DFT results

formula  symmetry  system  method  remark  result  expt.
L10 FeNi  P4/mmm  -1% biaxial strain in the (001) plane  EAM (force field)  -  mean atomic volume 10 Å^3/atom  unstrained FeNi (P4/mmm): volume = 11.49 Å³/atom (diffraction)
zinc blende SiGe  F-43m  (110) plane strained biaxially by +3.6%, remaining dimensions unchanged  SCAN  -  computed direct gap E_g,dir 1.081 eV  -
α-Cs3Sb2Cl9  P321  under biaxial strain of -1.5% in the (11-20) plane  PBE0@PBE  -  computed bandgap 3.7 eV  unstrained Cs3Sb2Cl9 (P321): optical gap = 2.86 eV (single crystal, 295 K, UV-vis absorption edge)
SnCdSSe  P4/mmm  -  LDA  -  heat of formation -0.4 eV per atom  -
VHfS4  -  sheet  PBE  -  net spin moment 0.2 μB per atom  -
AlGaCu2O4  P-3m1  under biaxial strain of +1% in the (0001) plane  r²SCAN  -  minimum optical phonon frequency ω_min at the Γ point (imaginary modes negative) 62.77 cm-1  -
Mg2SeSO8  Amm2  -  SevenNet-0 (machine-learned potential)  -  heat of formation -1.7 eV per atom  -
Nb4Ta2C3  P-3m1  [1-100] axis strained uniaxially by -0.75%  PBEsol  doubtful  electronic DOS in a window of about ±0.2 eV centered on the Fermi energy 0.341 states/eV per atom  -